First-principles data

formula & symmetry & case & functional & EA [eV] & measured \\
\hline
TaIrTe4 & - & Nb substituting for Ta in a sheet, 16.7% Nb & r2SCAN & 4.5 & - \\
InSe & R3m & sheet, 1 layer & HSE06@PBE & 4.1 & InSe (layered, R3m): electron affinity 4.45 eV (few layers) \\
SnGeO4(100) surface & P-421m & 9.3 Å film & MS2 & 6.4 & - \\
BaAg2SnSe4(010) surface & I222 & 11.6 Å film & r2SCAN+rVV10 & 4.2 & - \\